We ran r²SCAN on Cu₂Co₃Se₄ (P4̄m2) and found that its average volume per atom is 19.3 Å³/atom.

We ran r²SCAN+U on Lu₂FeO₅ (C2/c) and found that its average volume per atom is 11.9 Å³/atom.

When SrAl₂NF₅ (Immm) is calculated with r²SCAN, the average volume per atom is 12.6 Å³/atom.

When BiPa₄Te₃ (Im3̄m) is calculated with r²SCAN, the average volume per atom is 28.0 Å³/atom.

When NiZr₂S₄ (Cm) is calculated with r²SCAN, the average volume per atom is 19.4 Å³/atom.

When Li₄(BF₄)₃F (R3) is calculated with PBE, the average volume per atom is 12.7 Å³/atom.

When SrCaF₄ (R3̄m) is calculated with r²SCAN, the average volume per atom is 14.8 Å³/atom.

We ran HSE06 on RbFeSe₂ (I4̄m2) and found that its average volume per atom is 27.9 Å³/atom.

We ran PBE on TaV2 (P63/mmc) and found that its average volume per atom is 15.1 Å³/atom. In the lab, TaV2 (Fd-3m) shows a volume of 15.29 Å³/atom (diffraction).

We ran r²SCAN+U on MgCr2O4 (P2/m) and found that its average volume per atom is 10.1 Å³/atom. Experimentally, MgCr2O4 (Fd-3m) has a volume of 10.32 Å³/atom (293 K, diffraction).

When ScNi₂B₂C (I4/mmm) is calculated with r²SCAN, the average volume per atom is 10.0 Å³/atom.

When monoclinic LiVO₃ (C2/c) is calculated with r²SCAN+rVV10, the average volume per atom is 11.4 Å³/atom.

We ran r²SCAN+rVV10 on RbSc₂HTe₂ (P4/mmm) and found that its average volume per atom is 26.6 Å³/atom.

We ran r²SCAN+rVV10 on ThCI₃ (C2/m) and found that its average volume per atom is 34.3 Å³/atom.

We ran r²SCAN+D4 on C₃S₂Cl₃F (P1̄) and found that its average volume per atom is 19.3 Å³/atom.

We ran r²SCAN on BaSrCe2O6 (P21/m) and found that its average volume per atom is 16.6 Å³/atom.

We ran r²SCAN+rVV10 on Tl2Y2SnS5 (R3m) and found that its average volume per atom is 25.7 Å³/atom.

When eulytite (Bi₄Si₃O₁₂) is calculated with r²SCAN, the average volume per atom is 14.4 Å³/atom. Experiment gives it a volume of 14.38 Å³/atom (diffraction).

When TiCrBe₂ (P4/mmm) is calculated with r²SCAN, the average volume per atom is 11.7 Å³/atom.

We ran r²SCAN on VN (P6₃/mmc) (spin-restricted) and found that its average volume per atom is 8.6 Å³/atom. When VN (Fm-3m) is measured, the volume is 8.77 Å³/atom (diffraction).

We ran r²SCAN on RbMnCrS₂ (Cccm) and found that its average volume per atom is 22.2 Å³/atom.

We ran r²SCANh on Zn2Si2AsP3 (P2221) and found that its average volume per atom is 19.5 Å³/atom.

When KMn₂As₂ (I4/mmm) is calculated with r²SCAN, the average volume per atom is 22.7 Å³/atom.

We ran r²SCAN on LiGa₂F₇ (C222) and found that its average volume per atom is 12.1 Å³/atom.